Calculated properties

At the RPBE level, Pd<sub>3</sub>Ni<sub>3</sub>Ge<sub>2</sub>Si (space group Pm, #6) shows an enthalpy of formation of -0.44 eV/atom.
According to PET-OMat-S (machine-learned potential), HgZn3S4 (space group Cm) has an enthalpy of formation of -0.62 eV/atom.
At the PBE level, Ga<sub>2</sub>AlAs<sub>2</sub>Sb (space group Cm, #8) shows an enthalpy of formation of -0.30 eV/atom.
At the PBE level, ordered GaAs<sub>0.5</sub>Sb<sub>0.5</sub> (space group Pmc2<sub>1</sub>, #26) shows an enthalpy of formation of -0.22 eV/atom.
At the AM05 level, In3P2As (space group I-4m2) (remark: doubtful: it includes the strain energy of another functional's geometry) shows an enthalpy of formation of -0.20 eV/atom.
According to LDA, Sb2Te3 (space group Immm) (remark: doubtful: it includes the strain energy of another functional's geometry) has an enthalpy of formation of -0.01 eV/atom. Measurements on Sb2Te3 (rhombohedral, R-3m) find a formation enthalpy of -56.5 kJ/mol (298 K).
According to PET-OMAD-S (machine-learned potential), In<sub>2</sub>Ga<sub>4</sub>P<sub>2</sub>SbAs<sub>3</sub> (space group P1, #1) has an enthalpy of formation of -0.25 eV/atom.
At the PBE level, SnGe<sub>2</sub>CSi<sub>8</sub> (space group P1, #1) (remark: doubtful: it includes the strain energy of another functional's geometry) shows an enthalpy of formation of 0.20 eV/atom.
According to WC, NaLiBi2O6 (space group R32) has an enthalpy of formation of -1.11 eV/atom.
According to PET-OMat-S (machine-learned potential), Ti<sub>3</sub>CN<sub>2</sub> (space group Immm, #71) has an enthalpy of formation of -1.51 eV/atom.
According to rSCAN, Hg<sub>2</sub>ZnTe<sub>3</sub> (space group Imm2, #44) (remark: doubtful: it includes the strain energy of another functional's geometry) has an enthalpy of formation of -0.33 eV/atom.
At the PBEsol level, roquesite (CuInS<sub>2</sub>) (remark: doubtful: it includes the strain energy of another functional's geometry) shows an enthalpy of formation of -0.51 eV/atom. Experimentally, it has a formation enthalpy of -0.5744 eV/atom.
At the SevenNet-0+D3(BJ) (machine-learned potential) level, SnPbAl4O8 (space group Pm) shows an enthalpy of formation of -2.56 eV/atom.
According to r2SCAN, TiSiC2 (space group Cm) has an enthalpy of formation of -0.25 eV/atom.
At the PBE+D3(BJ) level, NaLi2S3 (space group Amm2) (remark: doubtful: it includes the strain energy of another functional's geometry) shows an enthalpy of formation of -0.98 eV/atom.
According to LDA, ordered Cd<sub>0.75</sub>Zn<sub>0.25</sub>S (space group Pmm2, #25) has an enthalpy of formation of -0.73 eV/atom.
At the LDA level, InGaZnO<sub>4</sub> (space group R3m, #160) shows an enthalpy of formation of -1.94 eV/atom.
According to PBE, CoPdGeSi (space group P4mm, #99) has an enthalpy of formation of -0.28 eV/atom.
At the PET-OMat-S (machine-learned potential) level, Ga<sub>4</sub>Al<sub>2</sub>N<sub>3</sub>P<sub>3</sub> (space group P3m1, #156) shows an enthalpy of formation of -0.45 eV/atom.
At the PET-OMat-S (machine-learned potential) level, an isolated sheet of ordered Bi<sub>2</sub>S<sub>1.5</sub>Se<sub>1.5</sub> (remark: doubtful: it includes the strain energy of another functional's geometry) shows an enthalpy of formation of -0.32 eV/atom.
According to PBE, TiIrSi<sub>2</sub> (space group Pmn2<sub>1</sub>, #31) has an enthalpy of formation of -0.59 eV/atom.
According to r2SCAN, WSnTe<sub>2</sub>Se<sub>2</sub> (space group P-1, #2) has an enthalpy of formation of -0.18 eV/atom.
At the WC level, KAg<sub>3</sub>Se<sub>2</sub> (space group C2/m, #12) (remark: doubtful: it includes the strain energy of another functional's geometry) shows an enthalpy of formation of -0.38 eV/atom.
At the PBE level, ordered Pb<sub>2</sub>SnSe<sub>0.5</sub>S<sub>0.5</sub>Te<sub>2</sub> (space group Cm, #8) (remark: doubtful: it includes the strain energy of another functional's geometry) shows an enthalpy of formation of -0.38 eV/atom.